Benchmark for Sc5Re24 (I-43m)

Band gap. Calculations give 0.00 eV with DFT (r2SCAN). Measurements give 0 eV (A12, a metal, no gap).

Volume. Calculations give 15.7 Å³/atom with DFT (r2SCAN). In the lab it is 15.49 Å³/atom (diffraction).